DFT results

[PET-OMAD-S (machine-learned potential)] GeSb2Se4 (R3m, No. 160), S_Se defect (next to 6 Sb), 1 in 16 (remark: doubtful: it includes the strain energy of another functional's geometry): substitutional energy = 0.01 eV
[r²SCAN] CdZn2S3 (Cmc21, No. 36) (remark: doubtful: it includes the strain energy of another functional's geometry): formation energy from the elements = -0.91 eV atom⁻¹
[GGA-PBEsol] Ga4AlAs5 (R3m), neutral As vacancy (site 2 of 5), 30-atom cell: mean radial shift ⟨Δr⟩ of the defect's first neighbours (negative if inward) = -0.220 Å, displacement d_max of the most displaced host atom = 0.746 Å
[r²SCAN] Li2SbAsO6 (R3, No. 146): atomic volume = 10.3 Å3/atom
[DFT-LDA] β-bismuth monoiodide (C2/m, No. 12), Te_I defect (site 1 of 2), 1 in 12 (remark: doubtful: it includes the strain energy of another functional's geometry): substitutional energy = 1.17 eV
[PET-OMat-S (machine-learned potential)] MgAl3B8 (Pmmm), neutral B vacancy (site 3 of 3), 48-atom cell, from the pure elements: ΔE_f = 2.37 eV
[AM05] Nb4CoSi (P4/mcc), (101) surface, 7.7 Å film: work function Φ = 3.74 eV
[r2SCAN+rVV10] Mo2S3Se (P21/m, No. 11), two-dimensional (2D) nanosheet, 2 layers: cleaving energy = 0.38 J/m²
[GGA-PBEsol] wurtzite zinc telluride, (11-20) facet, 6.4 Å film: average nearest-neighbour interatomic distance = 2.581 Å, film thickness (nucleus to nucleus) = 4.624 Å, smallest interatomic separation = 2.562 Å
[GGA-PBE] RhCuAl4 (I422), (100) surface, 9.0 Å film (remark: doubtful: it includes the strain energy of another functional's geometry): E_surf = 1.52 J/m²
[GGA-PBE] beryllium selenide (P63mc, No. 186), Be_i (q = 0) defect, under -3% of biaxial strain in the (0001) plane, 36-atom cell, Se-rich (remark: doubtful: it includes the strain energy of another functional's geometry): ΔE_f = 6.00 eV
[HSE06+D3(BJ)] rock-salt cesium chloride, (1 1 0) facet, 12.5 Å film: VBM depth below vacuum = 6.39 eV [experiment: CsCl (Pm-3m): ionisation energy = 7.71 eV (photoelectric threshold)]
[vdW-DF2] rock-salt hafnium carbide (Fm-3m, No. 225), (0 0 1) facet, 9.2 Å film: electronic DOS in a window of about ±0.2 eV centered on the Fermi energy = 0.157 states/eV per atom
[GGA-PBE] PbSnZr2Ba4O12 (I4/mmm, No. 139) (remark: doubtful): direction-averaged hole mass m_h (harmonic mean) = 1.335 m₀
[GGA-PBEsol] potassium chloride, (1 1 0) facet, 13.3 Å film: electron affinity (EA) = 1.36 eV [experiment: KCl (Fm-3m): electron affinity = 0.6 eV (published photoelectric threshold minus luminescence-excitation gap)]
[PET-MAD-S 1.6 (machine-learned potential)] NaCl-type tin selenide: B_0 = 50 GPa [experiment: SnSe (alpha-SnSe, GeS type, orthorhombic Pnma): bulk modulus = 31.1 GPa (synchrotron powder XRD in DAC)]
[PBE+D3(BJ)] BeGeS3 (R3m, No. 160): cell length a = 3.423 Å, cell parameter along the c axis = 27.47 Å
[MACE-MPA-0 (machine-learned potential)] ZrHf5N6 (C2/m, No. 12) (remark: without LO-TO splitting): highest phonon wavenumber at q = 0 (without LO–TO splitting) = 487 cm⁻¹
[r²SCAN] Ga3AlAs4 (Pm-3m, No. 221): B_0 = 86 GPa
[optB88-vdW] VKSe2 (C2/c, No. 15), (0 0 1) facet, 7.8 Å film: E_surf = 0.78 J/m²
[GGA-PBE] Sr3P4 (Fdd2, No. 43) (remark: doubtful: it includes the strain energy of another functional's geometry): formation energy from the elements = -0.95 eV atom⁻¹
[GGA-PBEsol] GaLiSSe (Pmn21, No. 31), (1 0 0) facet, 5.8 Å film: average nearest-neighbour interatomic distance = 2.329 Å, film thickness (nucleus to nucleus) = 4.561 Å, smallest interatomic separation = 2.247 Å
[GGA-PBEsol] yellow-phase cesium lead iodide, (0 1 0) facet, 4.8 Å film: computed energy band gap = 3.12 eV
[PET-OMat-S (machine-learned potential)] MoZrSeTe3 (Pm, No. 6) (remark: doubtful: it includes the strain energy of another functional's geometry): formation energy from the elements = -0.57 eV atom⁻¹
[RPBE] WRuO5 (Pmma, No. 51), Nb_W defect, 1 in 4 (remark: doubtful: it includes the strain energy of another functional's geometry): substitutional energy = -1.69 eV
[GGA-PBE] ZnMn2Se4 (I41/amd), neutral Mn-on-Zn antisite, 28-atom cell: mean radial shift ⟨Δr⟩ of the defect's first neighbours (negative if inward) = -0.001 Å, displacement d_max of the most displaced host atom = 0.024 Å
[DFT-LDA] SnSiO4 (P21, No. 4): electron band mass = 0.58 m₀
[DFT-LDA] MoSTe (P-3m1, No. 164), two-dimensional (2D) nanosheet, 3 layers: cleaving energy = 0.23 J/m²
[SevenNet-l3i5 (machine-learned potential)] Ba2AgLiF6 (Fm-3m, No. 225) (remark: doubtful: the cell and its end members may not have kept one structure): mixing energy relative to LiBaF3 and AgBaF3 in the Pm-3m structure = -33.81 meV atom⁻¹
[DFT-LDA] MnP-type nickel germanide, (0 0 1) facet, 11.5 Å film (remark: doubtful: it includes the strain energy of another functional's geometry): E_surf = 1.92 J/m²
[HSE06@PBE] Mo2SSe3 (Pmn21, No. 31), two-dimensional (2D) nanosheet, 1 layer: computed energy band gap = 2.12 eV
[GGA-PBEsol] Pd3Ir2PtGe3 (Pm): formation energy from the elements = -0.34 eV atom⁻¹